compound  symmetry  system  theory  remark  V/N [Å³/atom]  lab value
HfZr2N  C2, #5  -  HSE12s  -  17.9  -
YRuRh2C  P4/mmm, #123  -  PET-OMat-S (machine-learned potential)  -  14.4  -
ordered W0.5Mo0.5Ge2  C2/m, #12  -  PBEsol  -  14.9  -
AsSeCl  P3m1, #156  -  r²SCAN+D4  -  24.1  -
Cu2SiSe3  Cmc2_1, #36  -  PET-OMat-S (machine-learned potential)  -  21.3  -
VSSe  P63mc  -  LDA  doubtful  17.0  -
Ta2Ti3Mn  R-3m  -  PBEsol  -  15.5  -
GdTeSe2O  P4/nmm, #129  -  SevenNet-l3i5 (machine-learned potential)  -  22.9  -
ScAgGa  P-6m2, #187  uniaxial strain ∥ [1-100]: -0.75%  HISS  -  18.5  -
MgInGaO4  R3m, #160  -  PBEsol  -  11.6  -
Sc6YBiO12  R-3, #148  -  HSEsol  -  12.6  -
La5In  P4/mmm, #123  -  HISS  -  37.3  -
Rb2LiIrI6  P-3m1, #164  -  vdW-DF2  -  41.1  -
CuAgSn  R-3m, #166  -  r2SCAN  -  19.3  -
Pd (palladium)  -  -0.75% biaxial strain parallel to (111)  TPSS  -  14.8  unstrained Pd (Fm-3m): volume 14.71 Å³/atom (diffraction)
TaSnS3Te  P3m1, #156  -  rVV10  -  23.9  -
LaNiGe3  I4mm, #107  -  r2SCAN  -  18.8  -
Au2Ag3  I4/mmm  at 3 GPa  r2SCAN  -  17.1  -
ordered PbSe0.25S0.75  Pm-3m, #221  -  LDA  -  25.6  -
SrTiPt2  Cmmm  -  PBEsol  -  19.2  -
Pt2Cu2AsPS4  Cm  at 12 GPa  MACE-MPA-0 (machine-learned potential)  -  16.0  -
ordered Hf0.25Zr0.25Ti0.5S2  P3m1, #156  uniaxial strain ∥ [11-20]: -3%  rVV10  -  20.9  -
LuIr3B2  P6/mmm  -  HSE06  -  13.1  -
Pd2CuSn4  R-3m, #166  -0.8% biaxial strain parallel to (10-10)  HSE12  -  20.5  -